At the EAM (force field) level, CoAuAl6 (space group P-6m2) (remark: without LO-TO splitting) shows a highest zone-center phonon frequency of 271 cm-1. According to GGA-PBEsol, Nb₃Sn (space group No. 221) (remark: doubtful: the cell is unstable against strain in DFT) has an elastic constant C11 of 133.4 GPa, an elastic constant C12 of 195.0 GPa and an elastic constant C44 of 92.26 GPa. At the GGA-PBE level, SiGeN₂O (space group No. 4) (biaxially strained by -1% in the (100) plane) shows a mean electron effective mass of 0.43 m_e. At the PBE+D3(BJ) level, WMo3S2Se6 (space group Cm) (-4.5% biaxial strain in the (100) plane) shows a volume of 17.8 Å³/atom. At the r²SCAN level, Na₂Cu₂TeO₆ (space group No. 12) (remark: doubtful) shows a mean electron effective mass of 5.54 m_e. At the r²SCAN level, a free-standing 2D crystal of TaWSe₂S₂ shows a calculated band gap of 0.00 eV. At the GGA-PBEsol level, rock-salt ScN (space group No. 225) (+1.2% [110] uniaxial strain) (remark: without LO-TO splitting) shows a highest zone-center phonon frequency of 315 cm-1. As measured, ScN (Fm-3m) has a highest zone-centre phonon of 340.7 cm⁻¹ (film, spectroscopic ellipsometry). At the GGA-PBEsol level, a sheet of CrOF (remark: without LO-TO splitting) shows a highest zone-center phonon frequency of 619 cm-1.